- C<sub>11</sub>I<sub>2</sub>La<sub>8</sub>N<sub>22</sub> (C2/m): r2SCAN+rVV10 rigidity modulus 33 GPa, modulus of elasticity 86 GPa
- KFeO<sub>2</sub> (potassium ferrite) (Pna2<sub>1</sub>): PBE+U calculated density 3.15 g/cc
- CaS<sub>4</sub>Y<sub>2</sub> (Pnma): HSE06 calculated band-gap energy 2.5 eV
- Cu2FeI4 (I-42m): r2SCAN+rVV10 heat of formation -0.2 eV atom⁻¹
- VO (Amm2): r2SCAN+U calculated density 5.55 g/cc; vs lab value: VO (rock-salt, Fm-3m): density 5.758 g/cm³ (287 K)
- full-Heusler Ni<sub>2</sub>SnYb: the Hubbard-I limit (on PBEsol, with multiplets scaled to measurement) f-ion oxidation state (Hubbard-I) 3, valence-band-to-f charge-transfer energy in the Hubbard-I approximation 1.0 eV
- CrFe<sub>4</sub>LiO<sub>8</sub> (C2/m): r2SCAN+U atomic volume 10 A^3/atom
- Cl<sub>6</sub>CsKV<sub>2</sub> (P-6m2): r2SCAN+U net magnetic moment μ 0.0 μ_B/atom
- FePd<sub>3</sub> (P6<sub>3</sub>/mmc): r2SCAN calculated density 10.81 g/cc, energy above the lowest-energy combination of other phases 6 meV per atom, cohesive energy E<sub>c</sub> 4.39 eV atom⁻¹, N(E<sub>F</sub>) 0.48 per eV per atom
- TeO<sub>2</sub> (tellurium dioxide) (Pnma): r2SCAN atomic volume 14 A^3/atom; vs lab value: TeO2 (P41212): volume 14.70 Å³/atom (diffraction)
- CaFeO<sub>3</sub> (calcium ferrate(IV)) (Pnma): r2SCAN+U N(E<sub>F</sub>) 0.061 per eV per atom
- Cs<sub>5</sub>MnO<sub>4</sub> (P-1): r2SCAN heat of formation -1.5 eV atom⁻¹
- Mn<sub>2</sub>TiO<sub>4</sub> (manganese orthotitanate) (P4<sub>3</sub>22): r2SCAN+U net magnetic moment μ 0.0 μ_B/atom; vs lab value: Mn2TiO4 (inverse spinel, Fd-3m): saturation moment per atom 0.071 μB (0 K)
- Ba<sub>2</sub>CeMoO<sub>6</sub> (P4/mnc): r2SCAN+U largest altermagnetic splitting between spin-up and spin-down bands 0.02 eV, stabilization energy of the best altermagnetic state over the best non-altermagnetic state 14.2 meV per magnetic atom
- Al<sub>3</sub>CuO<sub>6</sub> (R3): PBE calculated band-gap energy 0.7 eV
- TlCuPSe3 (P21/c): DD-r2SCANH with spin-orbit coupling calculated band-gap energy 2.3 eV
- CaSiN<sub>2</sub> (calcium silicon nitride) (I-42d), start: r²SCAN: G0W0@r2SCAN smallest vertical quasi-particle gap at the G₀W₀ level with an r²SCAN reference 6.39 eV, ΔE<sub>g</sub> (direct minus fundamental, G0W0 from r²SCAN) 0.24 eV; vs lab value: CaSiN2 (Pbca): optical gap 4.5 eV (at an unstated temperature, by diffuse reflectance)
- beta-TaON (P21/c): PBE atomic volume 11 A^3/atom; vs lab value: volume 10.76 Å³/atom (diffraction)
- LiCaLa3Ge3 (P-31m): r2SCAN atomic volume 29 A^3/atom
- Cr<sub>2</sub>MnO<sub>6</sub> (P4<sub>2</sub>/mnm): PBE rigidity modulus 112 GPa, modulus of elasticity 289 GPa
- WO3 (R3c): r2SCAN calculated density 7.14 g/cc, energy above the lowest-energy combination of other phases 10 meV per atom, cohesive energy E<sub>c</sub> 6.43 eV atom⁻¹; vs lab value: WO3 (P21/c): cohesive energy 2439.8 kJ/mol (enthalpy of atomisation at 298.15 K); WO3 (monoclinic, P21/c): density 7.2 g/cm³
- Ca<sub>2</sub>Mn<sub>3</sub>O<sub>9</sub>Sr<sub>2</sub> (Imm2), double counting: following, kelvin: 600: PBEsol+DMFT at 600 K percentage of magnetic-ion-derived states at the poorer edge of the DMFT gap E<sub>g</sub>, reported as 0 if E<sub>g</sub> is zero or set by a wide band 47 %
- NiS<sub>4</sub>Zr<sub>2</sub> (R-3m): r2SCAN+rVV10 heat of formation -1.5 eV atom⁻¹
- Yb2Zr3O8 (C2/m): r2SCAN heat of formation -3.6 eV atom⁻¹
- tetragonal Zr₂Ir₂PbBi (P4̄m2, #115): r2SCAN heat of formation -0.7 eV atom⁻¹
- BC<sub>4</sub>CoN<sub>4</sub> (P4<sub>2</sub>/mmc): r2SCAN heat of formation 0.2 eV atom⁻¹
- B<sub>2</sub>BiF<sub>3</sub>O<sub>3</sub> (P1): HSE06 with spin-orbit coupling E<sub>g</sub>,dir − E<sub>g</sub> (HSE06+SOC) 0.08 eV, HSE06 energy gap without minus with spin-orbit interaction 1.14 eV
- F<sub>6</sub>K<sub>2</sub>MnV (Fm-3m): r2SCAN rigidity modulus 33 GPa, modulus of elasticity 86 GPa
- HBO<sub>2</sub> (metaboric acid) (P2<sub>1</sub>2<sub>1</sub>2<sub>1</sub>): PBE net magnetic moment μ 0.0 μ_B/atom
- CaCdN<sub>2</sub>Sr (P3m1): r2SCAN calculated density 5.13 g/cc, cohesive energy E<sub>c</sub> 3.43 eV atom⁻¹
- BEuIr<sub>3</sub> (Fd-3m): r2SCAN atomic volume 17 A^3/atom
- F<sub>6</sub>GdNa<sub>3</sub> (R-3): r2SCAN+rVV10 (remark: the magnetic order is undecided) net magnetic moment μ 0.7 μ_B/atom